crystal, symmetry, system, functional, result, lab value
monoclinic BiBr3, C2/m, "Bi-site Sn (Sn_Bi), sublattice concentration 1/8", r2SCAN+D3(BJ), cell parameter a 7.132 Å; lattice parameter b 12.35 Å; lattice parameter c 6.845 Å; average nearest-neighbor distance at the 6-coordinate dopant site 2.792 Å; lattice volume change on a per-atom basis -0.875 %, -
ε-FeSi, P213, "Co substituting for Fe, 25% Co", PBEsol, cell parameter a 4.409 Å; average nearest-neighbor distance at the 13-coordinate dopant site 2.522 Å; lattice volume change on a per-atom basis 0.213 %, -
GaIn3As4, R3m, "Te substituting for As (site 3 of 4), 1 in 16", PBE, cell parameter a 4.344 Å; lattice parameter c 42.38 Å; average nearest-neighbor distance at the 4-coordinate dopant site 2.859 Å; lattice volume change on a per-atom basis 2.475 %, -
RhPtO4, Cmmm, -, PBEsol, cell parameter a 6.338 Å; lattice parameter b 6.379 Å; lattice parameter c 3.128 Å; ρ_calc 9.507 g/cm^3; average nearest-neighbor distance ⟨dNN⟩ 1.960 Å; minimum nearest-neighbour distance 1.957 Å, -
trigonal YAlN2, P3m1, -, PBEsol, cell parameter a 3.444 Å; lattice parameter c 10.91 Å; ρ_calc 4.262 g/cm^3; average nearest-neighbor distance ⟨dNN⟩ 1.999 Å; minimum nearest-neighbour distance 1.866 Å, -
FeRh, -, "(110) surface slab, thickness t ≈ 11 Å", PBE, cell parameter a 3.008 Å; lattice parameter b 4.254 Å; average nearest-neighbor distance ⟨dNN⟩ 2.566 Å; height difference Δz between the highest and lowest atoms 8.582 Å, -
rhombohedral In2Al2PAs3, R3m, -, PBEsol, cell parameter a 4.117 Å; lattice parameter c 40.48 Å, -
trigonal Ge2SeTe, P3m1, -, r2SCAN, cell parameter a 4.060 Å; lattice parameter c 21.63 Å, -
rhombohedral Co3PtSi4, R3, -, PBEsol, cell parameter a 6.350 Å; lattice parameter c 7.883 Å; ρ_calc 8.764 g/cm^3; average nearest-neighbor distance ⟨dNN⟩ 2.343 Å; mean nearest-neighbour (NN) distance of platinum for a coordination number of 13 2.611 Å, -
monoclinic GaAl2, C2/c, -, PBEsol, cell parameter a 4.994 Å; lattice parameter b 8.692 Å; lattice parameter c 4.882 Å; ρ_calc 4.101 g/cm^3; average nearest-neighbor distance ⟨dNN⟩ 2.823 Å; conventional-cell β 109.1 °, -
trigonal SnSi11, P3m1, "Si-site Sb (Sb_Si) (site 7 of 11), sublattice concentration 1/44", r2SCAN, cell parameter a 3.930 Å; lattice parameter c 19.20 Å; average nearest-neighbor distance at the 4-coordinate dopant site 2.578 Å; lattice volume change on a per-atom basis 0.979 %, -
α-WO3, P4/ncc, -, r2SCAN, cell parameter a 5.220 Å; lattice parameter c 7.946 Å, "a = 5.288, c = 7.863 Å (diffraction)"
AuGaO2, P63/mmc, "Zn substituting for Ga, 25% Zn", PBE, cell parameter a 3.060 Å; lattice parameter c 12.40 Å; average nearest-neighbor distance at the 6-coordinate dopant site 2.075 Å; lattice volume change on a per-atom basis 0.179 %, -
orthorhombic LaTeCl, Pnma, "Te-site Br (Br_Te), Br doping level: 25%", r2SCAN, cell parameter a 8.058 Å; lattice parameter b 4.457 Å; lattice parameter c 9.437 Å; average nearest-neighbor distance at the 13-coordinate dopant site 3.581 Å; lattice volume change on a per-atom basis -1.433 %, -
trigonal ZrTa2C3, P-3m1, -, PBEsol, cell parameter a 3.186 Å; lattice parameter c 7.819 Å; ρ_calc 11.81 g/cm^3; average nearest-neighbor distance ⟨dNN⟩ 2.238 Å; minimum nearest-neighbour distance 2.222 Å, -
rhombohedral Li2NbBiO6, R-3, "Bi-site Sn (Sn_Bi), Sn doping level: 25%", PBEsol, cell parameter a 5.204 Å; lattice parameter c 14.26 Å; average nearest-neighbor distance at the 6-coordinate dopant site 2.072 Å; lattice volume change on a per-atom basis -0.641 %, -